Calculated properties

HSE06+D3(BJ) predicts that Zr2STe3 (space group Cm, #8) has a calculated band gap of 0.00 eV. mBEEF predicts that AlIn4P5 (space group Imm2, #44) (remark: doubtful: the cell isn't fully relaxed) has an electron effective mass of 0.12 electron masses. r²SCAN predicts that Sn2Ge3Se2Te3 (space group R3m, #160) has a volume of 28.1 Å³ per atom. PBEsol on HSE06 bands+SOC predicts that magnesium germanium nitride (space group I-42d, #122) (-2.4% biaxial strain in the (110) plane) (remark: doubtful) has a hole mobility at 300 K (mean over directions) of 58.27 cm²/(V s) and a hole mobility at 300 K (in the strained plane, on average) of 60.84 cm²/(V s). HSE predicts that diindium selenide (space group P-3m1, #164) (-0.5% biaxial strain in the (11-20) plane) has a calculated band gap of 0.00 eV. DFT-LDA gives Ga2Al2SrBaO8 (space group P-3, #147) an electron effective mass of 0.38 electron masses. DFT-LDA predicts that calcium fluorotitanate (space group Fm-3m, #225) has a volume of 16.7 Å³ per atom. Experimentally, CaTiF6 (R-3m) has a volume of 16.99 Å³/atom (diffraction). r²SCAN gives AuSrBaP (space group F-43m, #216) an elastic constant C44 of 17.27 GPa, a Poisson's ratio (Hill average) of 0.273, a longitudinal speed of sound in a polycrystal of 3.422 km/s, a transverse speed of sound in a polycrystal of 1.913 km/s and an elastic Debye temperature of 207.2 K. EAM (force field) predicts that AgPtPd2 (space group P4/mmm, #123) has a bulk modulus of 164 GPa. r²SCAN gives Cu2TiSi (space group P4/mmm, #123) a resistivity times mean free path, ρλ (in the basal plane) of 11.23 10⁻¹⁶ Ω m² and a resistivity times mean free path, ρλ (along c) of 10.06 10⁻¹⁶ Ω m². optB86b-vdW gives HfZrSe2Te2 (space group P2/m, #10) a density of states within about 0.2 eV of the Fermi level of 0.184 states/eV per atom. GGA-PBEsol gives NiPtMo2 (space group Pmm2, #25) a lowest optical phonon at the zone centre (negative if imaginary) of 113.4 cm⁻¹. vdW-DF-cx predicts that Cu2NiSr (space group R3m, #160) has a formation energy of -0.01 eV per atom. RPA@r²SCAN gives dilithium peroxide (space group P4_2/mmc, #131) (remark: doubtful: it includes the strain energy of another functional's geometry) a formation energy of -1.16 eV per atom. As measured, Li2O2 (P63/mmc) has a formation enthalpy of -151.7 kcal/mol (298 K). MN12-SX predicts that CaAuAs (space group P-6m2) has a calculated band gap of 0.00 eV. vdW-DF-cx predicts that GaCo2Ge2 (space group P-3m1, #164) has a volume of 13.4 Å³ per atom. HSE predicts that RuLiBr4 (space group I-4, #82) (remark: doubtful: a missing or small moment may come from starting with too little spin, or none) has a lowest optical phonon at the zone centre (negative if imaginary) of -42.65 cm⁻¹. r²SCAN+D4 predicts that Cd3SeSTe (space group C2221) has a hole mass (harmonic mean over directions) of 0.258 m_e and an energy of mixing from Cd3Se2Te and Cd3S2Te in the I-4m2 structure of 0.409 meV/atom. r²SCAN predicts that Co4Rh (space group I4/m) (+1% biaxial strain in the (001) plane) has a lowest optical phonon at the zone centre (negative if imaginary) of 173.1 cm⁻¹. PET-OMAD-S (machine-learned potential) gives chalcopyrite cadmium germanium diarsenide a volume of 25.0 Å³ per atom. GGA-PBEsol predicts that CuY4La (space group P4/mmm, #123) has a density of 5.533 g/cm³, a mean distance to the nearest neighbour of 3.244 Å, a lattice constant a of 3.509 Å, a lattice constant c of 13.61 Å and a mean distance from the Cu site to its 8 nearest neighbours of 2.979 Å. MACE-MPA-0 (machine-learned potential) predicts that ZnMgO2 (space group Cm, #8) has a formation energy of -2.16 eV per atom. OFR2 gives B2 TiRu (space group Pm-3m) a density of states within about 0.2 eV of the Fermi level of 0.233 states/eV per atom and a mean Fermi velocity of 7.243 10⁵ m/s. GGA-PBEsol gives Sn2Mg2Sr (space group I4/mmm, #139) (-1.2% uniaxial strain along [110]) a density of states within about 0.2 eV of the Fermi level of 0.400 states/eV per atom, an energy relative to the unstrained cell of 0.593 meV/atom and a uniaxial stress, positive in tension of -0.570 GPa. evGW0@r²SCAN predicts that AgAlCl3Br (space group P1) has a calculated band gap of 6.46 eV. MACE-MPA-0 (machine-learned potential) gives Pb5S2Se2Te (space group R3m, #160) a formation energy of -0.52 eV per atom. EAM (force field) gives ZrTaFe2 (space group P4/mmm) a lowest optical phonon at the zone centre (negative if imaginary) of 121.2 cm⁻¹. r²SCAN gives PtNi3N (space group Pm-3m, #221) a volume of 10.7 Å³ per atom. r²SCAN gives Ge5Si2C (space group P3m1, #156) (-0.75% uniaxial strain along [11-20]) a calculated band gap of 0.00 eV. PET-OMat-S (machine-learned potential) gives InMoTiC (space group P6_3mc, #186) a bulk modulus of 139 GPa. optPBE-vdW gives IrTiGeSi (space group Cmmm, #65) a density of states within about 0.2 eV of the Fermi level of 0.733 states/eV per atom. r²SCAN gives Mg6TeS4Se (space group Cm, #8) a density of 2.679 g/cm³, a mean distance to the nearest neighbour of 2.490 Å, a lattice constant a of 7.178 Å, a lattice constant b of 12.47 Å, a lattice constant c of 6.657 Å and a β of the conventional cell of 90.01 °.